First-principles data

[SOGGA] Ta3Nb3Mo2 in R-3m: volume per atom = 16.8 Å^3/atom
[GGA-PBEsol] monoclinic Li4CaAs2 in C2/m: volume per atom = 17.8 Å^3/atom
[GGA-PBEsol] rhombohedral SnPb3MgS5 in R3m: volume per atom = 23.7 Å^3/atom
[GGA-PBEsol] triclinic In4K4AsP3 in P1 (remark: doubtful: it relaxed to a cell whose proportions differ from the given one's by over 8%): volume per atom = 28.9 Å^3/atom
[GGA-PBEsol] hexagonal Zn2Ba2GeSi in P-6m2: volume per atom = 26.4 Å^3/atom
[GGA-PBEsol] tetragonal CoFe8 in I4/mmm: volume per atom = 10.9 Å^3/atom
[PET-OMat-S (machine-learned potential)] triclinic PdNi3Co4Fe2 in P1: volume per atom = 11.5 Å^3/atom
[r²SCAN] monoclinic In3Ag2 in C2/m: volume per atom = 21.6 Å^3/atom
[GGA-PBEsol] monoclinic C2SiGe5 in Pm: volume per atom = 16.5 Å^3/atom
[r²SCAN] La2AgAs2O in C2/m: volume per atom = 22.5 Å^3/atom
[r²SCAN] SrRhO4 in C2/c: volume per atom = 14.9 Å^3/atom
[r²SCAN] rhombohedral CdS in R3m: volume per atom = 25.4 Å^3/atom; vs measured: CdS (F-43m): volume 24.81 Å³/atom (diffraction)